Computed values

We ran DFT-PBEsol on a freestanding sheet of Cr2F3Cl3 and found that its largest on-site spin moment is 2.714 Bohr magnetons.

We ran DFT-PBEsol on CoCO3 in R-3c (remark: not the ground state) and found that its largest on-site spin moment is 2.502 Bohr magnetons.

When rhombohedral CuCrS2 in R3m is calculated with DFT-PBEsol, the largest on-site spin moment is 2.815 Bohr magnetons. As measured, CuCrS2 (R3m) has an ordered moment of 2.37 μB (for Cr, by neutron diffraction).

We ran revTPSS on a freestanding sheet of SnCrTe3 and found that its largest on-site spin moment is 3.070 Bohr magnetons.

When tetragonal Cs2MnH5F in I4mm is calculated with revPBE, the largest on-site spin moment is 2.880 Bohr magnetons.

When Sb substituting for S (Sb(S)) in rhombohedral CdBe3SSe3 in R3m (substituted fraction x = 1/4) is calculated with DFT-r2SCAN, the largest on-site spin moment is 0.253 Bohr magnetons.

We ran vdW-DF-C09 on a freestanding sheet of rhombohedral MnBi2Te4 in R-3m (2-layer slab) and found that its largest on-site spin moment is 4.434 Bohr magnetons.

We ran DFT-HSE06 on orthorhombic MnCrAl2O4Cl4 in Fmm2 and found that its largest on-site spin moment is 3.372 Bohr magnetons.

We ran WC on MnS in R-3m and found that its largest on-site spin moment is 4.081 Bohr magnetons. Measurements on MnS (Fm-3m) find an ordered moment of 4.54 μB (powder, for Mn, 4.2 K, neutron diffraction).

When tetragonal TiNi2AuZn2 in P4mm is calculated with DFT-PBE (remark: doubtful), the largest on-site spin moment is 0.232 Bohr magnetons.

We ran DFT (LDA) on C substituting for N (C(N)) (next to 3 Al and 1 Sc) in trigonal ordered Sc0.5Al0.5N in P3m1 (substituted fraction x = 1/18) and found that its largest on-site spin moment is 0.493 Bohr magnetons.

When Ga substituting for Zn (Ga(Zn)) in zinc blende ZnSe (substituted fraction x = 1/16) is calculated with DFT-PBEsol, the largest on-site spin moment is 0.208 Bohr magnetons.

When the (0001) face of ilmenite-type NiTiO3 (film thickness 9.2 Å) is calculated with DFT-PBE, the largest on-site spin moment is 1.539 Bohr magnetons.

When rhombohedral Ba2LaRuO6 in R-3 is calculated with DFT (LDA), the largest on-site spin moment is 1.426 Bohr magnetons. Experimentally, Ba2LaRuO6 (P-1) has an ordered moment of 1.96 μB (powder, for Ru, neutron diffraction).

We ran DFT-PBEsol on cubic BaMnO3 and found that its largest on-site spin moment is 2.198 Bohr magnetons. Experimentally, BaMnO3 (P63/mmc) has an ordered moment of 1.31 μB (for Mn, 1.7 K, neutron powder diffraction).

We ran DFT-r2SCAN on a neutral Al vacancy defect (Vac(Al)) (4-fold site) in sillimanite (Al2SiO5) in Pnma (periodic cell with 32 atoms) (remark: doubtful) and found that its largest on-site spin moment is 0.730 Bohr magnetons.

We ran HSE03 on TiVO4 in Cm and found that its largest on-site spin moment is 0.798 Bohr magnetons.

We ran DFT-PBE on Zn substituting for Ag (Zn(Ag)) in rhombohedral NiAg in R-3m (substituted fraction x = 1/16) and found that its largest on-site spin moment is 0.152 Bohr magnetons.

When rhombohedral CrAsBr in R3m is calculated with DFT-PBE, the largest on-site spin moment is 2.506 Bohr magnetons.

When Pb substituting for Ga (Pb(Ga)) (next to 2 P and 2 Sb) in orthorhombic Ga2AlP2Sb in Imm2 (-2.25% biaxial strain in the (001) plane ({001} in the parent tetragonal cell), 1/10 doping) is calculated with DFT-r2SCAN, the largest on-site spin moment is 0.079 Bohr magnetons.

We ran DFT-PBEsol on a neutral Al vacancy defect (Vac(Al)) (next to 1 N and 3 O) in rhombohedral Al3NO3 in R-3m (periodic cell with 28 atoms) (remark: doubtful) and found that its largest on-site spin moment is 0.726 Bohr magnetons.

We ran DFT-PBE on neutral Li in an interstitial position (Li(i)) in orthorhombic KSn2Cl5 in Fmmm (periodic cell with 32 atoms) and found that its largest on-site spin moment is 0.118 Bohr magnetons.

When the (100) face of orthorhombic MgFeF4 in Cmmm (film thickness 13.3 Å) is calculated with DFT-r2SCAN, the largest on-site spin moment is 3.405 Bohr magnetons.

We ran PBEsol+U on monoclinic Li2Mn3NbO8 in C2/m and found that its largest on-site spin moment is 3.805 Bohr magnetons.